PBEsol gives TaRuAs (#216) (-1.5% biaxial strain in the (111) plane) a ΔE vs. the undeformed cell of 8.271 meV atom⁻¹ and an average in-plane stress (σxx + σyy)/2 (tensile > 0) of -5.028 GPa. r²SCAN gives 2H-zinc selenide a mean atomic volume of 22.8 Å3/atom. Measurements on ZnSe (P63mc) find a volume of 22.39 Å³/atom (diffraction). SCAN predicts that BaSr2TiSn2O9 (P3m1) has a theoretical lowest direct bandgap of 3.571 eV. LDA predicts that InHBrI (#160) has an elastic stiffness constant C44 of 3.90 GPa. MACE-MPA-0 (machine-learned potential) gives Ba2AuAlO4 (#123) an elastic stiffness constant C44 of 31.94 GPa, a VRH Poisson's ratio of 0.306, an aggregate compressional wave velocity VP of 4.533 km s⁻¹, a vt (polycrystal) of 2.399 km s⁻¹ and a Debye temperature (elastic) of 315.1 K. MACE-MPA-0 (machine-learned potential) predicts that TaNiCu4 (#216) has a formation energy per atom of 0.03 eV/atom. B1WC predicts that Cd2ZnSeTe2 (I-4m2) (+1.2% shear strain between [001] and [100]) (remark: doubtful: the k-mesh, or the interpolation on it, may be too coarse) has a theoretical band gap of 1.39 eV. HSE06 gives SrMg2As2 (I4/mmm) a theoretical lowest direct bandgap of 1.769 eV and a median ħω of optical transitions of 4.433 eV. revM06 gives AgHg2GaTe4 (#121) a theoretical lowest direct bandgap of 1.932 eV. PBEsol gives LuVS4 (#15) (on the lattice of LuNbS4) a density of electronic states g(E) within roughly 0.4 eV on either side of the Fermi level of 0.302 states/eV per atom. TASK predicts that LaNbS4 (#13) (remark: doubtful) has a mh* (harmonic average over directions) of 0.697 m₀. WC gives TiSi3C4 (#38) (remark: doubtful) a me* of 0.55 m₀. SevenNet-l3i5 (machine-learned potential) gives KNa2POS3 (#8) a mean atomic volume of 22.8 Å3/atom. r²SCAN gives SnNb2O6 (tin niobate) (#15) (remark: without LO-TO splitting) a highest optical phonon frequency at Γ of 894 cm⁻¹. PBEsol+D3(BJ) predicts that AlBAs2 (#115) (+1.5% biaxial strain in the (001) plane) has a theoretical lowest direct bandgap of 0.330 eV. PBEsol predicts that Ga2AlAsSb2 (#119) (-2% uniaxial strain along [110]) has a theoretical band gap of 0.00 eV.